First-principles data

Crystal  Space group  System  Method  Remark  Result  expt.
YTi2InC  P4/mmm  -  DFT (PBEsol)  -  resistivity times mean free path, ρλ (in the basal plane) 15.86 10⁻¹⁶ Ω m²; resistivity times mean free path, ρλ (along c) 15.65 10⁻¹⁶ Ω m²; Poisson's ratio (Hill average) 0.220; longitudinal speed of sound in a polycrystal 6.333 km/s; transverse speed of sound in a polycrystal 3.793 km/s; elastic Debye temperature 482.3 K  -
Sr4YSc7O16  Pm  at 4 GPa  HSE06 hybrid DFT  -  calculated band gap 5.18 eV  -
Fr2CuAgO4  Amm2  -  HSE06 hybrid DFT  doubtful: it includes the strain energy of another functional's geometry  energy of mixing from FrCuO2 and FrAgO2 in the Cmcm structure 7.692 meV/atom  -
Sr2NbO4  I4/mmm  +2% uniaxial strain along [110]  HSEsol  -  lowest optical phonon at the zone centre (negative if imaginary) 80.71 cm⁻¹  -
BaSrPt  I4mm  on the lattice of BaSrCu  HISS  -  density of states within about 0.2 eV of the Fermi level 0.530 states/eV per atom  -
Li4CuNBrCl  Imm2  -1% biaxial strain in the (010) plane  DFT (PBEsol)  -  volume 15.9 Å³/atom  -
MgSiPSb  Cc  -  HSE06 hybrid DFT  -  calculated band gap 1.50 eV  -
H4PbNCl3  R3  +1.12% [1-100]/[0001] shear strain  HSE06 hybrid DFT  -  calculated smallest direct gap 3.755 eV  -
RbMgSb  P4/nmm  P = 1.5 GPa  r2SCAN meta-GGA  without LO-TO splitting  top optical phonon 272 cm-1  -
NiZnTe  F-43m  -  HSE06 hybrid DFT  -  energy of formation -0.31 eV/atom  -
V2Al  Fmmm  -  DFT (PBEsol)  -  density of states within about 0.2 eV of the Fermi level 0.873 states/eV per atom; mean Fermi velocity 2.988 10⁵ m/s; Drude plasma energy (mean over directions) 4.300 eV; resistivity times mean free path, ρλ (mean over directions) 10.55 10⁻¹⁶ Ω m²  -
TiAgB  Cmcm  -  AM05  -  calculated band gap 0.00 eV  -
α-Ti  -  -  DFT (PBEsol)  -  volume 16.6 Å³/atom  volume = 17.66 Å³/atom (diffraction)
CsRbCaCl4  I4mm  under biaxial strain of +2.4% in the (001) plane  DFT-LDA  -  energy relative to the unstrained cell 6.370 meV/atom; mean in-plane stress, positive in tension 1.276 GPa  -
Ag7Sn  Fm-3m  -  HSE06 hybrid DFT  -  volume 18.3 Å³/atom  -
LuSeF  P4/nmm  -  DFT (PBEsol)  doubtful  mean electronic relative permittivity 7.325; long-wavelength refractive index (mean over directions) 2.707  -
ordered Ba0.8Sr0.2Te  R-3m  uniaxial [0001] strain of +3.6%, laterally clamped  r2SCAN meta-GGA  -  calculated smallest direct gap 2.425 eV  -
Ti2NbSi3  P-6m2  -  MACE-MPA-0 (machine-learned potential)  -  energy of formation -0.41 eV/atom  -
Pt5InGe  P4/mmm  -  r2SCAN meta-GGA  -  resistivity from phonons at 300 K (in the basal plane) 15.82 μΩ cm; resistivity from phonons at 300 K (along c) 16.91 μΩ cm; electron-phonon coupling constant λ 0.303; electrons' mean free path at 300 K 10.79 nm  -
NaAlSe2  I-42d  -  DFT-LDA  -  hole mass (harmonic mean over directions) 0.540 m_e  -
ordered SnS1.75Te0.25  R3m  -  r2SCAN meta-GGA  -  lattice constant a 7.585 Å; lattice constant c 18.07 Å; density 4.574 g/cm³; mean distance to the nearest neighbour 2.608 Å  -
In2N  R-3m  -  r²SCAN+SOC  -  volume 17.3 Å³/atom  -
ordered InSe0.5S0.5  Cm  -  DD-r²SCANH  -  calculated smallest direct gap 2.243 eV  -
In2Si2O7  Fd-3m  -  DD-RSH-CAM  -  calculated band gap 5.22 eV  -
TiAuGa  F-43m  -  MS2  -  energy of formation -0.45 eV/atom  -
Nb3Ru  Fm-3m  -  DFT-LDA  -  volume 16.0 Å³/atom  -
wurtzite InAs  P6_3mc  uniaxial [0001] strain of +1.6%  DFT (PBEsol)  -  energy relative to the unstrained cell 2.105 meV/atom; uniaxial stress, positive in tension 1.497 GPa  -
Ba3SiO  Imma  P = 3 GPa  DFT (PBEsol)  without LO-TO splitting  top optical phonon 342 cm-1  -
BeNaAgSiSe4  I-4  -1.6% uniaxial strain along [110]  DFT (PBEsol)  -  static permittivity 9.6  -
WMo2  P4/mmm  in the TaMo2 lattice  rMS-RPBEl  -  density of states within about 0.2 eV of the Fermi level 0.521 states/eV per atom  -
YSO  Cmce  -  DFT (PBEsol)  -  lowest optical phonon at the zone centre (negative if imaginary) 74.26 cm⁻¹; mean electronic relative permittivity 6.402; mean lattice thermal conductivity at 300 K 5.077 W/(m K); mean lattice thermal conductivity at 300 K with a single isotope of each element 5.090 W/(m K); long-wavelength refractive index (mean over directions) 2.530  -
Ga4AlP4As  I-4m2  -  DD-r²SCANH  -  calculated smallest direct gap 2.250 eV  -